Computed values

LDA gives the (010) facet of SiGe$_3$ (space group Imm2) (slab thickness 13.1 Å, H-passivated) an E$_{vac}$ − E$_{VBM}$ of 4.3 eV.
PBEsol gives the (100) facet of epsilon-Ag$_3$Sn (space group Pmmn) (7.2 Å slab) (remark: doubtful) a mean density of states in a window of roughly ±0.2 eV centred on E$_F$ of 0.304 states/eV per atom.
PET-MAD-S 1.6+D3(BJ) (machine-learned potential) predicts that α-CsHF2 (space group I4/mcm) has a V/N of 18 Å^3/atom.
r2SCAN predicts that PtPd3Si2Ge2 (space group Cmc21) has a ΔH$_f$ of -0.5 eV per atom.
LDA gives a freestanding sheet of Pt$_2$SSe$_3$ (space group Pm) (1 layer thick) (remark: doubtful) an E$_{vac}$ − E$_{VBM}$ of 6.2 eV.
revPBE predicts that Al2GaInO6 (space group R3, rhombohedral) has a V/N of 10 Å^3/atom.
PBE gives open-framework silicon (Si24) a cell parameter a of 3.850 angstrom, a cell parameter along the b axis of 10.75 angstrom and a c lattice constant of 12.75 angstrom. As measured, it has a = 3.818, b = 10.692, c = 12.637 Å (powder X-ray diffraction, on the paper's own axes).
PBE+D3(BJ) predicts that a neutral Sb vacancy (site 1 of 3) in BiSb3Te6 (space group Cm) (30-atom cell) (remark: doubtful) has a total spin magnetic moment of the cell of 0.355 Bohr magnetons and a max. atomic spin moment m$_s$ of 0.025 Bohr magnetons.
PBE gives the (010) facet of TaNbO$_5$ (space group Cm) (3.8 Å slab) (remark: doubtful: it includes the strain energy of another functional's geometry) a surface energy γ of 0.5 J m-2.
PBE gives the (111) facet of Ni (nickel) (8.0 Å slab) a mean density of states in a window of roughly ±0.2 eV centred on E$_F$ of 1.704 states/eV per atom, an electron spin polarization in an energy window around E$_F$ of -80.34 % and a max. atomic spin moment m$_s$ of 0.703 Bohr magnetons.
PBEsol gives the neutral point defect S$_\text{In}$ in shandite Co$_3$InSnS$_2$ (28-atom cell, chemical potentials of the pure elements) an energy of formation of 1.3 eV.
optB88-vdW gives the (010) facet of MgCd$_3$O$_4$ (space group Amm2) (13.0 Å slab) (remark: doubtful: the cells may differ in a second way, such as a distortion that only some of them made, so their differences needn't come from the stated change) an E$_{vac}$ − E$_{VBM}$ of 5.8 eV.
PBEsol+D3 predicts that Ba$_2$SeS (space group P4/mmm) has a bulk modulus of 44 GPa.
PBE predicts that the (001) facet of B20 rhodium germanide (space group P2$_1$3) (12.1 Å slab) has an E$_{vac}$ − E$_F$ of 4.5 eV.
PBE gives the neutral point defect Si$_\text{Ge}$ in Ge$_3$Si$_3$N$_8$ (space group R-3m) (28-atom cell, chemical potentials of the pure elements) an energy of formation of -2.5 eV.
PBEsol predicts that SrCa$_2$F$_6$ (space group I4/mmm) has a cell parameter a of 3.910 angstrom, a c lattice constant of 16.69 angstrom, a crystallographic density D$_x$ of 3.666 g cm⁻³, an average nearest-neighbor distance of 2.382 angstrom and a shortest interatomic contact of 2.370 angstrom.